DFT results

Sr3STe2 in P-3m1
functional: PET-OMat-S (machine-learned potential)
remark: without LO-TO splitting
ω_max(Γ): 199 cm-1

C3IN in P2_1/m, at 6 GPa
functional: rVV10
remark: without LO-TO splitting
ω_max(Γ): 2244 cm-1

VNIBr3 in P-1
functional: PET-MAD-S 1.6+D3(BJ) (machine-learned potential)
remark: without LO-TO splitting
ω_max(Γ): 1045 cm-1

HgZnCdSe3 in Cc, +1% uniaxial strain along [010]
functional: r2SCAN
remark: without LO-TO splitting
ω_max(Γ): 205 cm-1

ordered HgSe0.5Te0.5 in P3m1, +2.25% uniaxial strain along [1-100], other dimensions held
functional: PBEsol
remark: without LO-TO splitting
ω_max(Γ): 161 cm-1

Ti2Sn in P63/mmc, at 12 GPa
functional: HSE12
remark: without LO-TO splitting
ω_max(Γ): 338 cm-1

LaYFe2Ge2Si4 in Amm2
functional: SevenNet-l3i5 (machine-learned potential)
remark: without LO-TO splitting
ω_max(Γ): 441 cm-1

Ru2Co2Ni in P2/m, -3% biaxial strain in the (001) plane
functional: PBEsol
remark: without LO-TO splitting
ω_max(Γ): 287 cm-1

NiCuP2 in P-3m1
functional: GAM
remark: without LO-TO splitting
ω_max(Γ): 385 cm-1

Sc2RuMg in P4/mmm, at 1.5 GPa
functional: PET-OMat-S (machine-learned potential)
remark: without LO-TO splitting
ω_max(Γ): 287 cm-1

VRh in Pmma, on the lattice of CrRh
functional: r2SCAN
remark: without LO-TO splitting
ω_max(Γ): 303 cm-1

Ag2Cu2TiTe4 in I-42m, -1.5% biaxial strain in the (001) plane
functional: r2SCAN
remark: without LO-TO splitting
ω_max(Γ): 277 cm-1

nitrogen dioxide in Im-3, at 2 GPa
functional: PET-MAD-S 1.6+D3(BJ) (machine-learned potential)
remark: without LO-TO splitting
ω_max(Γ): 1795 cm-1
experiment: NO2 (Im-3) at ambient pressure: highest zone-centre phonon = 1724 cm⁻¹ (Raman)

Hf2MnAu in P4/mmm, on the lattice of Hf2MoAu
functional: HSE12s
remark: without LO-TO splitting
ω_max(Γ): 223 cm-1

YGa in Cmcm
functional: r²SCAN+SOC
remark: without LO-TO splitting
ω_max(Γ): 202 cm-1

magnesium iodide in R-3m
functional: HSE06+D3
remark: without LO-TO splitting
ω_max(Γ): 267 cm-1

K2Li2ThO4 in C2/m, -1.5% biaxial strain in the (001) plane
functional: r2SCAN
remark: without LO-TO splitting
ω_max(Γ): 570 cm-1

Ca2Cu2Sn in Cmmm
functional: HSE06
remark: without LO-TO splitting
ω_max(Γ): 185 cm-1

SrLaCo2N2 in P-4m2, on the lattice of SrLaRh2N2
functional: r2SCAN
remark: without LO-TO splitting
ω_max(Γ): 502 cm-1

Ti2GaC in R3m
functional: PBEsol
remark: without LO-TO splitting
ω_max(Γ): 669 cm-1

Cd4STe3 in C2/m
functional: PET-OMat-S (machine-learned potential)
remark: without LO-TO splitting
ω_max(Γ): 164 cm-1

AlNbO4 in I-4m2
functional: PET-OMat-S+D3(BJ) (machine-learned potential)
remark: without LO-TO splitting
ω_max(Γ): 701 cm-1

ordered Mg0.5Cd0.25Zn0.25Se in I-42m
functional: PET-OMAD-S+D3(BJ) (machine-learned potential)
remark: without LO-TO splitting
ω_max(Γ): 297 cm-1

TiCr5 in C2/m
functional: MACE-MPA-0 (machine-learned potential)
remark: without LO-TO splitting
ω_max(Γ): 290 cm-1